DFT results

orthorhombic In1 N4 Sc2 Y1 (space group Imma) was studied in DFT (PBEsol) (remark: doubtful), where its direction-averaged optical dielectric constant equals 10.28 and its orientationally averaged refractive index in the long-wavelength limit equals 3.205.
Within HLE16, rhombohedral Cl4 Cu1 Li3 (space group R3m) is found to have a direction-averaged optical dielectric constant of 2.249, an orientationally averaged refractive index in the long-wavelength limit of 1.500 and a birefringence (n$_e$ − n$_o$) of -0.014.
Within DFT (PBEsol), cubic K1 Na2 P1 (space group Fm$\bar{3}$m) (remark: doubtful) is found to have a direction-averaged optical dielectric constant of 7.051 and an orientationally averaged refractive index in the long-wavelength limit of 2.655.
Mg2GeO4 (space group Fd-3m) was studied in DFT (PBEsol), where its direction-averaged optical dielectric constant equals 3.380, its orientationally averaged refractive index in the long-wavelength limit equals 1.839 and its birefringence (n$_e$ − n$_o$) equals 0.000. When it is measured, the refractive index is 1.769 (powder, at 589 nm, grain immersion in white light).
Within DFT (PBEsol), trigonal Rb6 Se5 Te1 (space group P31m) (remark: doubtful) is found to have a direction-averaged optical dielectric constant of 4.049 and an orientationally averaged refractive index in the long-wavelength limit of 2.012.
monoclinic Al2 Mg1 S1 Se3 (space group Cm) was studied in DFT (PBEsol), where its direction-averaged optical dielectric constant equals 5.480 and its orientationally averaged refractive index in the long-wavelength limit equals 2.341.
Within DFT-LDA, rhombohedral O3 Sn1 Zr1 (space group R$\bar{3}$) is found to have a direction-averaged optical dielectric constant of 4.993, an orientationally averaged refractive index in the long-wavelength limit of 2.234 and a birefringence (n$_e$ − n$_o$) of -0.185.
vacancy-ordered double perovskite Cs$_2$SnBr$_6$ (space group Fm$\bar{3}$m) was studied in DFT (PBEsol) (remark: doubtful), where its direction-averaged optical dielectric constant equals 3.640 and its orientationally averaged refractive index in the long-wavelength limit equals 1.908.
Ag2AlGaS4 (space group I-4) was studied in DFT (PBEsol), where its direction-averaged optical dielectric constant equals 6.722 and its orientationally averaged refractive index in the long-wavelength limit equals 2.593.
Within DFT (PBEsol), orthorhombic O4 Sr1 Y2 (space group Cmcm) is found to have a direction-averaged optical dielectric constant of 4.195 and an orientationally averaged refractive index in the long-wavelength limit of 2.048.
Within DFT (PBEsol), CsRbNa2Cu2P2 (space group Pm) (remark: doubtful) is found to have a direction-averaged optical dielectric constant of 8.115 and an orientationally averaged refractive index in the long-wavelength limit of 2.849.
rhombohedral H1 I1 Se1 Zr1 (space group R3m) was studied in HLE16, where its direction-averaged optical dielectric constant equals 7.949 and its orientationally averaged refractive index in the long-wavelength limit equals 2.819.